DFT-r2SCAN run on orthorhombic Ti5Ru [Cmmm], +3% uniaxial strain along [100], other dimensions held finished: lowest ω_opt(Γ) (< 0 if imaginary) = 107.3 cm-1
DFT-PBEsol run on Sc2Zr2CoNiZn2 [I4mm], at 4 GPa finished: lowest ω_opt(Γ) (< 0 if imaginary) = 88.81 cm-1
DFT-HSE06 run on rhombohedral KRhSe2 [R3m], -1.5% biaxial strain in the (0001) plane (remark: without LO-TO splitting) finished: maximum zone-center phonon frequency (no LO-TO splitting) = 254 cm-1
DFT-PBEsol run on tetragonal Ti3In [I4/mmm], +1% uniaxial strain along [001] finished: lowest ω_opt(Γ) (< 0 if imaginary) = 133.3 cm-1
BLYP run on hexagonal YNi2Zn3 [P6/mmm] finished: formation energy per atom = -0.5 eV atom⁻¹
DFT-PBEsol run on MoNi2Al [P4/mmm] finished: lowest ω_opt(Γ) (< 0 if imaginary) = 165.2 cm-1, ρ_ab (phonon-limited, 300 K) = 16.48 μΩ-cm, 300 K lattice-scattering resistivity along c = 26.88 μΩ-cm, electron-phonon coupling constant λ = 0.512, electron MFP at 300 K = 4.697 nm
PET-MAD-S 1.6 (machine-learned potential) run on triclinic KNaI2Cl4 [P-1] finished: average volume per atom = 34 Å^3/atom
vdW-DF2 run on rhombohedral InGeTe [R-3m] finished: average volume per atom = 36 Å^3/atom
DFT-r2SCAN run on hexagonal KRhO2 [P6_3/mmc] finished: hole effective mass (harmonic mean over directions) = 6.094 mₑ
DFT-PBEsol run on chalcopyrite copper gallium diselenide [I-42d] finished: Hill shear modulus = 30.76 GPa, polycrystalline Young's modulus (Hill) = 80.58 GPa, elastic constant C11 = 96.45 GPa, elastic constant C12 = 57.97 GPa, elastic constant C13 = 57.92 GPa, elastic constant C33 = 95.69 GPa
SevenNet-l3i5 (machine-learned potential) run on tetragonal Sr2TiRuO6 [I4/m], at 20 GPa (remark: without LO-TO splitting) finished: maximum zone-center phonon frequency (no LO-TO splitting) = 874 cm-1
HSE06+D3(BJ) run on monoclinic AlBiSe [P2_1/m], +2.4% uniaxial strain along [010] finished: calculated bandgap = 1.0 eV
DFT-HSE06 run on tetragonal barium indate [P4/mmm] finished: calculated bandgap = 1.5 eV; vs experimental value: Ba2In2O5 (Ima2): optical gap = 2.94 eV (at an unstated temperature, by diffuse reflectance spectroscopy, on a polycrystal)
PET-OMat-S (machine-learned potential) run on trigonal TaNb5S6 [P-31m] finished: bulk modulus B_0 = 175 GPa
DFT-PBEsol run on Au2GeSb [R3m] finished: formation energy per atom = 0.0 eV atom⁻¹
DFT (LDA) run on triclinic Zn2SnSiAs3P [P1] finished: m_e* = 0.05 mₑ
DFT-HSE06 run on trigonal Nb4V2C3 [P31m] (remark: without LO-TO splitting) finished: maximum zone-center phonon frequency (no LO-TO splitting) = 718 cm-1
DFT-HSE06 run on trigonal In7Zn2 [P-31m] (remark: doubtful) finished: mean density of states in a window of roughly ±0.2 eV centred on E_F = 0.313 states/eV per atom
DFT-r2SCAN run on TaTiMo2 [Cmmm] finished: volumetric mass density = 10.73 g/cc, average nearest-neighbour interatomic distance = 2.701 Å, a-axis length = 3.218 Å, unit-cell parameter b = 4.629 Å, unit cell dimension c = 8.743 Å, mean distance between the titanium site and the 8 closest atoms = 2.753 Å
DFT-HSE06 run on tetragonal CaCo2Si2N [I4/mmm] finished: calculated bandgap = 0.0 eV
PET-MAD-S 1.6 (machine-learned potential) run on tetragonal Hf2MoPt [P4/mmm] finished: bulk modulus B_0 = 157 GPa
PET-MAD-S 1.6+D3(BJ) (machine-learned potential) run on Cd4Hg3S6Se [R3m] finished: bulk modulus B_0 = 59 GPa
MACE-MPA-0 (machine-learned potential) run on orthorhombic Hf2N2Te [Immm] (remark: without LO-TO splitting) finished: maximum zone-center phonon frequency (no LO-TO splitting) = 543 cm-1
DFT-HSE06 run on monoclinic SrAu2GeS2Se2 [C2] (remark: doubtful: it relaxed to a cell whose proportions differ from the given one's by over 8%) finished: formation energy per atom = -0.8 eV atom⁻¹
DFT-HSE06 run on InAlPAs [Pmm2], -0.75% uniaxial strain along [001] finished: longest center-to-vertex distance in the As coordination polyhedron = 2.605 Å, average strain perpendicular to the loading direction = 0.254 %
DFT-r2SCAN run on orthorhombic RbVTe3 [C222_1] (remark: without LO-TO splitting) finished: maximum zone-center phonon frequency (no LO-TO splitting) = 301 cm-1
TM run on tetragonal ZrAuGe2 [P4/mmm] finished: mean carrier speed at the Fermi energy = 6.162 10⁵ m/s
bond-order (force field) run on orthorhombic ordered Cd0.75Zn0.25Te [Amm2], -3% uniaxial strain along [100] finished: lowest ω_opt(Γ) (< 0 if imaginary) = 49.13 cm-1
DFT-r2SCAN run on CaCdZn2Te4 [P-4m2] finished: m_e* = 0.15 mₑ
DFT-PBEsol run on orthorhombic germanium dioxide [Pbca], on the lattice of TiO2 (remark: without LO-TO splitting) finished: maximum zone-center phonon frequency (no LO-TO splitting) = 725 cm-1; vs experimental value: unstrained GeO2 (rutile-type, P42/mnm): highest zone-centre phonon = 873 cm⁻¹ (300 K, micro-Raman spectroscopy)
vdW-DF-cx run on tetragonal AlZrZn2 [P4/mmm] finished: mean density of states in a window of roughly ±0.2 eV centred on E_F = 0.462 states/eV per atom, mean carrier speed at the Fermi energy = 5.884 10⁵ m/s
DFT-r2SCAN run on orthorhombic MoIr5 [Cmmm], at 12 GPa finished: mean density of states in a window of roughly ±0.2 eV centred on E_F = 0.658 states/eV per atom